Simulation summary

compound & symmetry & case & functional & remark & result & experimental value \\
\hline
TaMnAl10 & P312 & - & LDA & - & average volume per atom 14.6 Å3/atom & - \\
Al4PAs3 & P-43m & -1% uniaxial strain along [001] & HSE06@PBE & - & computed lowest direct bandgap 1.926 eV & - \\
ReFe3Ge8 & C222 & - & LDA & - & density of electronic states g(E) within roughly 0.4 eV on either side of the Fermi level 0.576 states/eV per atom; spin polarization near the Fermi level -21.53 %; maximum site-projected spin moment 1.401 μB & - \\
TiSi2O6 & C222 & - & PBEsol & - & ΔH$_{f}$ -2.92 eV atom⁻¹ & - \\
AlGe$_{2}$S$_{5}$Sb & No. 156 & - & rev-vdW-DF2 & - & ΔH$_{f}$ -0.55 eV atom⁻¹ & - \\
PdNi$_{2}$ & I4/mmm & ferromagnetic & PBE & - & density of electronic states g(E) within roughly 0.4 eV on either side of the Fermi level 1.497 states/eV per atom; spin polarization near the Fermi level -63.07 %; maximum site-projected spin moment 0.717 μB & - \\
HfTi$_{5}$C$_{3}$N$_{3}$ & Pm & applied [001]–[010] shear of +1.5% & r²SCAN & - & density of electronic states g(E) within roughly 0.4 eV on either side of the Fermi level 0.306 states/eV per atom & - \\
anatase HfO$_{2}$ & I4$_{1}$/amd & -1% isotropic strain within the (001) plane & PBE & - & lattice parameter a 3.965 Å; cell length c 10.71 Å; calculated density 8.299 g/cc; average nearest-neighbor distance ⟨d$_{NN}$⟩ 2.053 Å; shortest bond length from O to its first coordination sphere 2.053 Å; d$_{max}$ from O to its first coordination shell 2.146 Å & unstrained HfO2 (phase not stated): density 10.2 g/cm³ \\
NaSn$_{3}$ & Pm$\bar{3}$m & under uniaxial strain of -2.4% in the [001] direction & r²SCAN & - & average volume per atom 26.0 Å3/atom & - \\
BaYAgCuO5 & P4mm & - & SCAN & - & spin polarization near the Fermi level -25.99 %; maximum site-projected spin moment 0.317 μB & - \\
MgZnO2 & C2 & +1.5% uniaxial strain along [010], other dimensions held & PBEsol & - & elastic strain energy 1.155 meV/atom; stress along the uniaxial loading direction (positive for tension) 2.307 GPa & - \\
SC16 AlAs & - & - & PBEsol & - & VRH shear modulus G 42.36 GPa; VRH Young's modulus 106.2 GPa; elastic modulus C$_{11}$ 125.0 GPa; elastic modulus C$_{12}$ 45.17 GPa; elastic modulus C$_{44}$ 44.07 GPa & AlAs (F-43m): shear modulus 44 GPa, Young's modulus 116 GPa \\
L12 YIn$_{3}$ & - & - & PET-OMAD-S (machine-learned potential) & - & average volume per atom 23.8 Å3/atom & volume 24.33 Å³/atom (diffraction) \\
Ge$_{3}$As$_{4}$ & P6$_{3}$/m & - & PBE & - & calculated density 4.420 g/cc; average nearest-neighbor distance ⟨d$_{NN}$⟩ 2.506 Å; lattice parameter a 10.47 Å; cell length c 4.095 Å; mean bond length between the As site and its 3 nearest neighbours 2.518 Å & - \\
GeS & R3m & - & PBEsol & - & incompressibility 55 GPa & GeS (alpha-SnS type, Pnma): bulk modulus 40.7 GPa \\
Ta & Im-3m & - & r²SCAN & - & density of electronic states g(E) within roughly 0.2 eV on either side of the Fermi level 1.255 states/eV per atom; mean carrier speed at the Fermi energy 6.179 10⁵ m/s & - \\
MgSnO$_{2}$ & Ama2 & - & PBE & - & calculated density 4.595 g/cc; average nearest-neighbor distance ⟨d$_{NN}$⟩ 2.034 Å; lattice parameter a 7.027 Å; b 7.365 Å; cell length c 9.777 Å; mean bond length between the Sn site and its 4 nearest neighbours 2.286 Å & - \\
MnFe2PdNi2 & Cm & +1.2% biaxial strain in the (001) plane & PBEsol & - & lattice parameter a 8.130 Å; b 3.682 Å; cell length c 5.087 Å; calculated density 9.006 g/cc; average nearest-neighbor distance ⟨d$_{NN}$⟩ 2.468 Å; shortest bond length from Pd to its first coordination sphere 2.533 Å & - \\
ScIn$_{2}$GaO$_{6}$ & R3 & - & PBEsol & - & ΔH$_{f}$ -2.19 eV atom⁻¹ & - \\
ordered Sn$_{0.25}$Ge$_{0.75}$Te & Cm & +1.2% isotropic strain within the (001) plane & PBEsol & doubtful: the gap is so narrow that the bands may be inverted & hole effective mass (harmonic mean over directions) 0.070 m₀ & - \\
wurtzite AlN & P6$_{3}$mc & +1.5% isotropic strain within the (0001) plane & LAK & - & elastic strain energy 7.028 meV/atom; average in-plane stress (σ$_{xx}$ + σ$_{yy}$)/2 (tensile > 0) 7.077 GPa & - \\
Ti$_{3}$WIrCu$_{5}$ & Amm2 & - & WC & - & density of electronic states g(E) within roughly 0.2 eV on either side of the Fermi level 0.714 states/eV per atom & - \\
ZnSiO$_{3}$ & R32 & - & PBE & - & VRH shear modulus G 79.13 GPa; VRH Young's modulus 210.9 GPa; elastic modulus C$_{11}$ 333.9 GPa; elastic modulus C$_{12}$ 205.0 GPa; elastic modulus C$_{13}$ 100.7 GPa & - \\
HfZrGe2O8 & I-4 & +2% biaxial strain in the (001) plane & PBE & - & average electron effective mass 0.83 m₀ & - \\
Zr$_{4}$PtSi$_{3}$ & Pm & - & MACE-MPA-0 (machine-learned potential) & - & incompressibility 137 GPa & - \\
HfZr$_{2}$TiO$_{8}$ & Pm & - & PBEsol & - & shortest bond length from Zr to its first coordination sphere 2.055 Å; d$_{max}$ from Zr to its first coordination shell 2.286 Å & - \\
Ge3SiO8 & C2 & +1% biaxial strain in the (001) plane & PET-MAD-S 1.6 (machine-learned potential) & - & elastic strain energy 0.434 meV/atom; average in-plane stress (σ$_{xx}$ + σ$_{yy}$)/2 (tensile > 0) 0.484 GPa & - \\
AsI$_{3}$ & P6$_{3}$ & - & r²SCAN+D3(BJ) & - & average volume per atom 41.1 Å3/atom & AsI3 (R-3): volume 40.19 Å³/atom (diffraction) \\
Y4V16B3C & P-6m2 & - & PBE & - & maximum site-projected spin moment 0.000 μB & - \\
Sr$_{2}$TiSnO$_{6}$ & I4/m & under uniaxial strain of -1.6% in the [100] direction & PBEsol & - & softest optical mode frequency at q = 0 (negative if unstable) -34.42 cm-1 & - \\
InAlSn$_{2}$O$_{6}$ & R3 & +1% isotropic strain within the (0001) plane & LDA & - & average electron effective mass 1.36 m₀ & - \\
InMnO$_{3}$ & P6$_{3}$/mmc & -0.8% isotropic strain within the (0001) plane & PBE+U & not the ground state & total magnetic moment per atom 0.80 μB/atom & - \\